{"formula": "rhombohedral Li2NbOsO6", "sg": "R3, #146", "case": "-1.2% equibiaxial strain in (0001)", "xc": "LDA", "density of electronic states g(E) within roughly 0.2 eV on either side of the Fermi level [states/eV per atom]": 0.595, "E_strained − E_unstrained [meV per atom]": 2.285, "average in-plane stress (tensile positive) [GPa]": -2.699}
{"formula": "rhombohedral Mg2Sn2As3", "sg": "R3m, #160", "xc": "PBE", "density of electronic states g(E) within roughly 0.2 eV on either side of the Fermi level [states/eV per atom]": 0.315}
{"formula": "rock-salt TiN", "sg": "Fm-3m", "case": "-3% uniaxial strain along [001]", "xc": "PBE", "density of electronic states g(E) within roughly 0.2 eV on either side of the Fermi level [states/eV per atom]": 0.416, "average electron speed at the Fermi level [10⁵ m/s]": 7.113, "E_strained − E_unstrained [meV per atom]": 16.06, "tension-positive uniaxial stress [GPa]": -19.16}
{"formula": "tetragonal Lu2RuFeSi2", "sg": "P-4m2, #115", "case": "with the lattice vectors of Ce2RuFeSi2", "xc": "LDA (VWN)", "density of electronic states g(E) within roughly 0.2 eV on either side of the Fermi level [states/eV per atom]": 0.786}
{"formula": "rhombohedral TaCrCN", "sg": "R3m, #160", "xc": "SCAN", "remark": "doubtful", "density of electronic states g(E) within roughly 0.2 eV on either side of the Fermi level [states/eV per atom]": 0.163, "spin polarization near EF [%]": -99.87}
{"formula": "face-centered cubic Ir", "case": "under 4.5 GPa", "xc": "PBEsol", "density of electronic states g(E) within roughly 0.2 eV on either side of the Fermi level [states/eV per atom]": 0.942, "average electron speed at the Fermi level [10⁵ m/s]": 7.702, "ħω_p (directional average) [eV]": 10.52, "orientation-averaged ρλ product [10⁻¹⁶ Ω m²]": 3.722, "measured": "Ir (Fm-3m): product of resistivity and mean free path 3.8 10⁻¹⁶ Ω m² (film, 295 K, by Fuchs' model, Fuchs-Sondheimer fit of resistivity against thickness)"}
{"formula": "trigonal CuPd2AuSn2", "sg": "P-3m1, #164", "case": "under 2.5 GPa", "xc": "PBE", "density of electronic states g(E) within roughly 0.2 eV on either side of the Fermi level [states/eV per atom]": 0.277}
{"formula": "tetragonal KLaRu2Se6", "sg": "P4/mmm, #123", "xc": "PBEsol", "density of electronic states g(E) within roughly 0.2 eV on either side of the Fermi level [states/eV per atom]": 1.105, "spin polarization near EF [%]": -2.59, "largest atomic spin magnetic moment [μ_B]": 0.550}
{"formula": "tetrataenite (NiFe)", "case": "+1% equibiaxial strain in (001)", "xc": "r2SCAN", "density of electronic states g(E) within roughly 0.2 eV on either side of the Fermi level [states/eV per atom]": 0.644, "average electron speed at the Fermi level [10⁵ m/s]": 4.715, "spin polarization near EF [%]": -55.13, "largest atomic spin magnetic moment [μ_B]": 2.934, "E_strained − E_unstrained [meV per atom]": 1.035, "average in-plane stress (tensile positive) [GPa]": 2.113, "measured": "unstrained Fe0.5Ni0.5 (alloy, Fm-3m): ordered moment 2.6 μB (for Fe, neutron diffraction and magnetometry)"}
{"formula": "TiNbRu4Al2", "sg": "R-3m", "xc": "PBEsol", "density of electronic states g(E) within roughly 0.2 eV on either side of the Fermi level [states/eV per atom]": 0.556}
{"formula": "rhombohedral Sn4ZnO5", "sg": "R-3m, #166", "xc": "PBE", "density of electronic states g(E) within roughly 0.2 eV on either side of the Fermi level [states/eV per atom]": 0.072}
{"formula": "Hf2Zr2TiN5", "sg": "R-3m", "xc": "vdW-DF2", "density of electronic states g(E) within roughly 0.2 eV on either side of the Fermi level [states/eV per atom]": 0.423}
{"formula": "orthorhombic PtPdGeSi", "sg": "Pmc2_1, #26", "case": "+1.6% axial strain along [001] at fixed cross-section", "xc": "revPBE", "density of electronic states g(E) within roughly 0.2 eV on either side of the Fermi level [states/eV per atom]": 0.248}
{"formula": "hexagonal PdS2", "sg": "P6_3/mmc, #194", "xc": "PBE", "remark": "doubtful", "density of electronic states g(E) within roughly 0.2 eV on either side of the Fermi level [states/eV per atom]": 0.309}
{"formula": "orthorhombic Zr3CN2", "sg": "Immm, #71", "case": "-1% axial strain in the [001] direction", "xc": "PBEsol", "density of electronic states g(E) within roughly 0.2 eV on either side of the Fermi level [states/eV per atom]": 0.283, "E_strained − E_unstrained [meV per atom]": 1.683, "tension-positive uniaxial stress [GPa]": -4.249}
{"formula": "2H Cu3Al martensite", "case": "-3% equibiaxial strain in (001)", "xc": "PBEsol", "density of electronic states g(E) within roughly 0.2 eV on either side of the Fermi level [states/eV per atom]": 0.282, "E_strained − E_unstrained [meV per atom]": 18.44, "average in-plane stress (tensile positive) [GPa]": -8.489}
{"formula": "HfTiSi4", "sg": "Amm2", "xc": "LAK", "density of electronic states g(E) within roughly 0.2 eV on either side of the Fermi level [states/eV per atom]": 0.204}
{"formula": "orthorhombic TiMoAl6", "sg": "Cmmm, #65", "xc": "AM05", "density of electronic states g(E) within roughly 0.2 eV on either side of the Fermi level [states/eV per atom]": 0.259}
{"formula": "cubic Zr3VC4", "sg": "Pm-3m, #221", "xc": "rev-vdW-DF2", "density of electronic states g(E) within roughly 0.2 eV on either side of the Fermi level [states/eV per atom]": 0.358}
{"formula": "Cu2Ag5In3", "sg": "Pm", "case": "at 6 GPa", "xc": "PBE+D3", "density of electronic states g(E) within roughly 0.2 eV on either side of the Fermi level [states/eV per atom]": 0.310}
{"formula": "cubic KLaTiNbO6", "sg": "F-43m, #216", "case": "under 2.5 GPa", "xc": "PBE", "density of electronic states g(E) within roughly 0.2 eV on either side of the Fermi level [states/eV per atom]": 0.211}
{"formula": "tetragonal Th2Ag", "sg": "I4/mcm, #140", "case": "with the lattice vectors of Th2In", "xc": "PBEsol", "density of electronic states g(E) within roughly 0.2 eV on either side of the Fermi level [states/eV per atom]": 1.424}
{"formula": "CrSe2", "case": "sheet", "xc": "r2SCAN", "density of electronic states g(E) within roughly 0.2 eV on either side of the Fermi level [states/eV per atom]": 0.598, "spin polarization near EF [%]": 72.21, "largest atomic spin magnetic moment [μ_B]": 2.620}
{"formula": "Ru3Sb", "sg": "Pmmn", "xc": "PBE", "density of electronic states g(E) within roughly 0.2 eV on either side of the Fermi level [states/eV per atom]": 0.976, "isotropic shear modulus μ (Hill approximation) [GPa]": 68.11, "E_VRH [GPa]": 185.5, "Hill-averaged Poisson ratio": 0.362, "longitudinal sound speed in the polycrystalline material [km/s]": 5.264, "aggregate shear-wave velocity VS [km/s]": 2.450}
{"formula": "tetragonal CdPbSe2", "sg": "P4/mmm, #123", "xc": "PBEsol", "density of electronic states g(E) within roughly 0.2 eV on either side of the Fermi level [states/eV per atom]": 0.172}
{"formula": "orthorhombic TiTaAl4", "sg": "Amm2, #38", "xc": "PBE", "density of electronic states g(E) within roughly 0.2 eV on either side of the Fermi level [states/eV per atom]": 0.575}
{"formula": "orthorhombic Fe4Co3Ni", "sg": "Cmmm, #65", "case": "-1% equibiaxial strain in (001)", "xc": "PBEsol", "density of electronic states g(E) within roughly 0.2 eV on either side of the Fermi level [states/eV per atom]": 1.017, "spin polarization near EF [%]": -71.01, "largest atomic spin magnetic moment [μ_B]": 2.661}
{"formula": "monoclinic ordered Ge0.5SiSn0.5C", "sg": "Cm, #8", "xc": "rSCAN", "density of electronic states g(E) within roughly 0.2 eV on either side of the Fermi level [states/eV per atom]": 0.055}
{"formula": "tetragonal CoIr3Ni2Si3", "sg": "I-4m2, #119", "xc": "r2SCAN", "density of electronic states g(E) within roughly 0.2 eV on either side of the Fermi level [states/eV per atom]": 0.849, "spin polarization near EF [%]": -30.36, "largest atomic spin magnetic moment [μ_B]": 1.523}
{"formula": "rhombohedral Zr2V3Mn", "sg": "R-3m, #166", "xc": "PBEsol", "density of electronic states g(E) within roughly 0.2 eV on either side of the Fermi level [states/eV per atom]": 1.183}
{"formula": "rhombohedral Fe2Co4PbSi", "sg": "R-3m, #166", "xc": "PBE", "remark": "doubtful", "density of electronic states g(E) within roughly 0.2 eV on either side of the Fermi level [states/eV per atom]": 0.630, "spin polarization near EF [%]": -25.63}
{"formula": "Nb3Se4", "case": "sheet, on the lattice of Bi3Se4", "xc": "WC", "density of electronic states g(E) within roughly 0.2 eV on either side of the Fermi level [states/eV per atom]": 0.884}